formula & symmetry & system & lab value & method & remark & highest phonon wavenumber at q = 0 (without LO–TO splitting) [cm-1] \\
\hline
BaAu2Ni & R-3m & - & - & HSE06 & without LO-TO splitting & 186 \\
alpha-tellurium dioxide & - & - & highest zone-centre phonon = 784 cm⁻¹ (alpha-TeO2 tetragonal, single crystal, polarized Raman) & r2SCAN & without LO-TO splitting & 780 \\
Zn3SSe2 & P3m1 & - & - & PBEsol & without LO-TO splitting & 328 \\
SnSi$_{2}$ & Imm2 & - & - & PBEsol & without LO-TO splitting & 464 \\
Ca$_{2}$SnF$_{8}$ & C2/m & - & - & r2SCAN & without LO-TO splitting & 626 \\
Ba4RhAsBrCl & P2/m & +2% uniaxial strain along [010] & - & r2SCAN & without LO-TO splitting & 150 \\
wurtzite zinc(II) oxide & P6$_{3}$mc & uniaxially strained by +0.5% along [1-100] & unstrained ZnO (P63mc): highest zone-centre phonon = 551.7 cm⁻¹ (single crystal, 10 K, inelastic neutron scattering) & HISS & without LO-TO splitting & 575 \\
Au$_{4}$Ag$_{2}$ZnCd & I4/mmm & uniaxially strained by +3% along [110] & - & r2SCAN & without LO-TO splitting & 156 \\
CdTl$_{4}$P$_{4}$S & R3m & at 1.5 GPa & - & SevenNet-l3i5 (machine-learned potential) & without LO-TO splitting & 312 \\
ZrCuAg$_{2}$ & I4/mmm & - & - & BEEF-vdW & without LO-TO splitting & 193 \\
Ti$_{2}$Pt$_{2}$AlSb & I-42d & - & - & PET-OMat-S (machine-learned potential) & without LO-TO splitting & 334 \\
In$_{4}$Al$_{2}$NAs$_{5}$ & Pm & fixed In$_{4}$Al$_{2}$NP$_{5}$ cell & - & PBEsol & without LO-TO splitting & 536 \\
TeP$_{2}$O$_{6}$F$_{2}$ & P-3 & -1% isotropic strain within the (0001) plane & - & HSE06+D3 & without LO-TO splitting & 1090 \\
tetragonal YC2 & I4/mmm & +1% uniaxial strain along [110] & - & r2SCAN & without LO-TO splitting & 1680 \\
PdPtNi2GeSi & P4mm & -2.4% uniaxial strain along [110] & - & MACE-MPA-0 (machine-learned potential) & without LO-TO splitting & 394 \\
AgCu$_{5}$ & P4/mmm & at 20 GPa & - & PET-MAD-S 1.6 (machine-learned potential) & without LO-TO splitting & 305 \\
Cs$_{2}$RbSbF$_{6}$ & Fm-3m & - & - & PBEsol & without LO-TO splitting & 452 \\
YAlWO$_{6}$ & P312 & - & - & PBEsol & without LO-TO splitting & 810 \\
Mg2Cd3ZnTe6 & P-4m2 & - & - & PBEsol & without LO-TO splitting & 283 \\
Hf$_{3}$TiRh$_{4}$Bi$_{4}$ & P-43m & - & - & PBEsol & without LO-TO splitting & 212 \\
AgZnAsO4 & I-4 & -0.75% biaxial strain in the (001) plane & - & r2SCAN & without LO-TO splitting & 833 \\
La$_{4}$Ru$_{4}$Si$_{3}$Ge & I4mm & at 1.5 GPa & - & PBEsol & without LO-TO splitting & 361 \\
ZnHg3S4 & Amm2 & - & - & PET-MAD-S 1.6 (machine-learned potential) & without LO-TO splitting & 299 \\
Na2PtSe2 & Cmc21 & +2.4% uniaxial strain along [010], other dimensions held & - & PET-MAD-S 1.6 (machine-learned potential) & without LO-TO splitting & 221 \\